Calculated properties

- hexagonal WC (space group P-6m2): GGA-PBEsol (remark: without LO-TO splitting) top optical phonon 623 cm-1
- FeNiSi2O6 (space group C2/c): PBE+U largest spin moment on one atom 3.750 μB
- Sr3AsBi (space group Pm-3m): GGA-PBEsol density 4.653 g/cm³, mean distance to the nearest neighbour 3.140 Å, lattice constant a 5.800 Å, mean distance from the As site to its 6 nearest neighbours 2.900 Å
- MgY2Ge2 (space group P4/mbm, no. 127): GGA-PBEsol lattice constant a 7.196 Å, lattice constant c 4.194 Å, density 5.312 g/cm³, mean distance to the nearest neighbour 2.742 Å
- ordered HfS0.5Se1.5, atomically thin sheet, +1.5% in-plane biaxial strain: GGA-PBE lowest optical phonon at the zone centre (negative if imaginary) 31.43 cm⁻¹
- IrCo3GeSi3 (space group R3, no. 146), under 7.5 GPa pressure: GGA-PBE volume 12 Å³/atom
- CdS (space group P63mc), on the lattice of CdSe: Stillinger-Weber (force field) (remark: without LO-TO splitting) top optical phonon 349 cm-1; vs expt.: CdS (F-43m): highest zone-centre phonon 246 cm⁻¹ (film, 4.1 nm, 100 K, in situ resonant Raman)
- Ti2NiSi6 (space group Immm, no. 71): GGA-PBE density of states within about 0.2 eV of the Fermi level 0.587 states/eV per atom